Q: What does PET-OMat-S (machine-learned potential) give for the (001) surface of C54 TiGe2 [Fddd] (11.0 Å film)?
A: The E_surf is 1.33 J/m2.

Q: What does DFT-PBEsol give for Co2NiCu [Pmm2]?
A: The compression modulus is 215 GPa.

Q: What does DFT-PBE give for the orthorhombic PtHfGe2(100) surface [Pmn2_1, No. 31] (d_slab = 7.6 Å)?
A: The theoretical band gap is 0.00 eV.

Task: estimate the DFT-PBEsol result for the (110) surface of Cs2SiF6 [Fm-3m] (9.4 Å film).
Answer: ionization potential (IP) 7.83 eV

Task: estimate the DFT-PBEsol result for a neutral P antisite on the N site (PN) (site 2 of 3) in trigonal Al2Ga2N3P [P3m1, No. 156] (supercell size: 32 atoms).
Answer: D(E) averaged from about 0.4 eV below to about 0.4 eV above E_F 0.066 states/eV per atom

Task: estimate the DFT-PBE result for triclinic ordered Zr0.5Ti0.5SiN2O [P1, No. 1].
Answer: hole effective mass m_h* harmonically averaged over directions 1.875 m_e

Task: estimate the DFT-PBEsol result for NaCl-type SrO (remark: doubtful: it includes the strain energy of another functional's geometry).
Answer: enthalpy of formation -2.80 eV per atom
Measurements on it find a formation enthalpy of -592 kJ/mol (298 K, Kubaschewski thermochemical tables).

Q: What does MACE-MPA-0 (machine-learned potential) give for triclinic ordered HfSnSe0.5S3.5 [P1, No. 1]?
A: The atomic volume is 21.1 Å³/atom.

Q: What does HSEsol give for the Si(111) surface (hydrogen-terminated film, 15.7 Å thick)?
A: The theoretical band gap is 1.46 eV.
Experiment gives bulk Si (diamond structure, Fd-3m) a band gap of 1.12 eV.

Task: estimate the rigid-ion Morse (force field) result for orthorhombic ordered ZnSn0.5Ge0.5O3 [Ima2, No. 46].
Answer: highest zone-center phonon frequency of the computed cell 1014 cm^-1

Task: estimate the DFT-PBE result for a neutral vacant As site (VAs) (site 1 of 6) in rhombohedral Al2Ga5PAs6 [R3m, No. 160] (supercell size: 42 atoms).
Answer: average outward displacement of the defect's nearest neighbors -0.175 angstrom and max. displacement of host atoms 0.550 angstrom

Task: estimate the rev-vdW-DF2 result for PtPdSi2 [Pmn21].
Answer: D(E) averaged from about 0.2 eV below to about 0.2 eV above E_F 0.241 states/eV per atom

Task: estimate the DFT (r2SCAN) result for P substituting for Ge in Si4C3Ge [Amm2] (1 in 4).
Answer: cell parameter a 3.248 angstrom, b 6.611 angstrom, c-axis length 9.307 angstrom, mean dopant-site bond length (CN = 4) 2.162 angstrom and ΔV/V (per-atom volumes) -0.894 %

Task: estimate the DFT-PBEsol result for the tetragonal Ga3As2Sb(100) surface [I-4m2, No. 119] (d_slab = 6.2 Å).
Answer: mean nearest-neighbour distance 2.499 angstrom, extent of the slab's atomic coordinates along the surface normal 4.843 angstrom and minimum nearest-neighbour distance 2.460 angstrom

Q: What does HSE06@PBE give for a neutral S antisite on the Se site (SSe) in monoclinic SeS2 [C2, No. 5] (supercell size: 24 atoms) (remark: doubtful)?
A: The theoretical largest energy gap near the Fermi level is 2.049 eV.

Q: What does DFT-PBEsol give for a neutral In vacancy in InGa2N3 [P63mc] (36-atom cell, from the pure elements)?
A: The formation enthalpy is 5.88 eV.

Task: estimate the WC result for monoclinic AlGa2Li3S6 [C2/m, No. 12] (remark: doubtful).
Answer: hole effective mass m_h* harmonically averaged over directions 0.581 m_e

Q: What does DFT-PBEsol give for trigonal Al2InP2As [P3m1, No. 156]?
A: The cell parameter a is 4.003 angstrom, the c-axis length is 9.865 angstrom, the calculated density is 3.707 g/cc, the mean nearest-neighbour distance is 2.429 angstrom and the minimum nearest-neighbour distance is 2.376 angstrom.

Task: estimate the PBE+D3(BJ) result for the cotunnite-type CaF2(010) surface (d_slab = 3.6 Å).
Answer: electron affinity χ 1.73 eV

Q: What does vdW-DF-cx give for the vacancy-ordered double perovskite SnCs2Cl6(110) surface (d_slab = 7.3 Å) (remark: doubtful: it includes the strain energy of another functional's geometry)?
A: The E_surf is 0.23 J/m2.

Task: estimate the PBE+rVV10L result for cubic Fe [Fm-3m, No. 225] (remark: doubtful).
Answer: D(E) averaged from about 0.2 eV below to about 0.2 eV above E_F 1.676 states/eV per atom and Fermi velocity averaged over the Fermi surface 3.656 10⁵ m/s

Q: What does SCAN give for a neutral Al-on-Sc antisite in LuInScAlO6 [R3] (40-atom cell)?
A: The theoretical largest energy gap near the Fermi level is 3.904 eV and the theoretical energy gap between occupied and unoccupied states is 3.904 eV.

Q: What does DFT-PBEsol give for monoclinic Bi2AgS3Br [P2_1/m, No. 11]?
A: The electron effective mass is 0.30 m_e.

Q: What does DFT (r2SCAN) give for the monoclinic In5Ag2(100) surface [C2/m, No. 12] (d_slab = 5.0 Å)?
A: The E_surf is 0.51 J/m2.

Q: What does PBE+D3(BJ) give for a 2D form of orthorhombic MoSSe [Imm2, No. 44] (1L)?
A: The hole effective mass m_h* harmonically averaged over directions is 0.631 m_e.

Task: estimate the PET-OMat-S+D3(BJ) (machine-learned potential) result for trigonal Zn3Mg3TeSe5 [P31m, No. 157].
Answer: aggregate shear-wave velocity V_S 2.061 km s⁻¹ and Debye characteristic temperature from elastic data 235.0 K

Q: What does DFT (LDA) give for the (010) surface of TiGeO4 [Cmmm] (9.6 Å film)?
A: The theoretical band gap is 0.62 eV.

Q: What does DFT (r2SCAN) give for hexagonal Fe3Mn3SbP2 [P-6, No. 174]?
A: The atomic volume is 12.7 Å³/atom.

Q: What does PET-OMat-S (machine-learned potential) give for tetragonal InSc2N3 [I4/mmm, No. 139]?
A: The enthalpy of formation is -1.19 eV per atom.

Task: estimate the GFN1-xTB (tight binding) result for a neutral Si antisite on the C site (SiC) in trigonal Ge4SiC [P3m1, No. 156] (supercell size: 24 atoms).
Answer: D(E) averaged from about 0.4 eV below to about 0.4 eV above E_F 0.263 states/eV per atom

Q: What does DFT-PBEsol give for the tetragonal MnRbTe2(100) surface [I-4m2, No. 119] (d_slab = 4.3 Å)?
A: The E_surf is 0.36 J/m2.

Q: What does PET-OMAD-S (machine-learned potential) give for the (11-20) surface of GaAl3PAs3 [R3m] (4.0 Å film)?
A: The E_surf is 0.68 J/m2.